According to PET-OMAD-S (machine-learned potential), hexagonal Si1 Sn1 [P6$_{3}$/mmc, no. 194] has a volume of 22.1 Å3/atom.

According to DFT (PBEsol), trigonal Mg1 O3 Zn2 [P3m1, no. 156] (-2% isotropic strain within the (0001) plane) has a lattice strain Δd/d$_{0}$ of the (0001) planes of 2.055 %.

Experimentally, GaTe0.5Se0.5 (alloy, monoclinic, C2/m) has a band gap of 1.8 eV (nanostructure, photoluminescence). At the hybrid DFT (HSE06) level, Ga2TeSe [P-6m2] (at 4 GPa) shows a computed band-gap energy of 0.83 eV.

At the DFT (LDA) level, K2NiF4-type Ba$_{2}$ZrS$_{4}$ (+0.5% isotropic strain within the (001) plane) shows a softest optical mode frequency at q = 0 (negative if unstable) of -47.97 cm^-1.

As measured, unstrained NbC (Fm-3m) has a volume of 11.16 Å³/atom (diffraction). At the DFT (PBEsol) level, rock-salt NbC [Fm-3m] (-1.5% biaxial strain in the (111) plane) shows a volume of 10.8 Å3/atom.

In experiments on unstrained SnS (orthorhombic, Pnma), the hole mass is 0.95 m_e (density-of-states). At the mBJ level, TlI-type tin monosulfide (+1.2% [001] uniaxial strain) (remark: doubtful) shows a hole conductivity effective mass (directional harmonic mean) of 0.153 m_e.

In experiments on Bi (A7, R-3m), the shear modulus is 12.75 GPa (298 K). In experiments on Bi (R-3m), the Young's modulus is 32 GPa (in tension). At the DFT (PBEsol) level, simple cubic bismuth [Pm$\bar{3}$m, no. 221] shows a total DOS at the Fermi energy of 0.556 states/eV per atom, a shear modulus (VRH average) of 17.66 GPa, an aggregate Young's modulus Y (VRH) of 47.74 GPa, a single-crystal elastic constant C11 of 137.6 GPa, a single-crystal elastic constant C12 of 11.59 GPa and a single-crystal elastic constant C44 of 4.62 GPa.

At the r2SCAN+rVV10 level, trigonal Gd3 La1 O6 [P3m1, no. 156] shows a m$_{e}$* of 0.85 m_e.